DFT results

HfZr2Se3S3 in P1
functional: rev-vdW-DF2
cell volume per atom: 23.7 Å3/atom

Ge3C in R-3m, rhombohedral
functional: PBEsol
cell volume per atom: 17.2 Å3/atom

Ge3Sb2S6 in R3m, rhombohedral
functional: rVV10
cell volume per atom: 23.6 Å3/atom

V4Hf in C2/m, monoclinic
functional: MACE-MPA-0 (machine-learned potential)
remark: doubtful: it relaxed to a cell whose proportions differ from the given one's by over 8%
cell volume per atom: 15.4 Å3/atom

YLa2O3 in P-3m1, trigonal, ε_biax = -2.4% in the (0001) plane
functional: GAM
cell volume per atom: 16.3 Å3/atom

Mo3Nb2Si in Cmmm, orthorhombic
functional: vdW-DF3-opt1
cell volume per atom: 15.6 Å3/atom

AgW5 in Cmmm, orthorhombic, ε_biax = +2% in the (001) plane
functional: MACE-MPA-0 (machine-learned potential)
cell volume per atom: 16.7 Å3/atom

Cr8Ta3Hf in P-4m2, tetragonal
functional: PBEsol
cell volume per atom: 13.6 Å3/atom

Sn3Ir3Ru3InMg2 in Imm2, orthorhombic
functional: HSE06
cell volume per atom: 15.7 Å3/atom

NbSi in P213, cubic
functional: optPBE-vdW
cell volume per atom: 16.3 Å3/atom

MoHgF6 in R-3m, rhombohedral
functional: SevenNet-0 (machine-learned potential)
cell volume per atom: 22.7 Å3/atom

AlW2 in I4/mcm, tetragonal
functional: LDA
cell volume per atom: 14.8 Å3/atom

CrMoV2 in Fm-3m, cubic, +1.5% uniaxial strain parallel to [110]
functional: HSE06
cell volume per atom: 13.0 Å3/atom

CsBaCl3 in P4/mbm
functional: HSE06
cell volume per atom: 40.7 Å3/atom

NiO in R-3m
functional: PET-OMat-S (machine-learned potential)
cell volume per atom: 9.4 Å3/atom
measured: NiO (Fm-3m): volume = 9.12 Å³/atom (diffraction)

D022 InPd3
functional: HSE06
cell volume per atom: 16.0 Å3/atom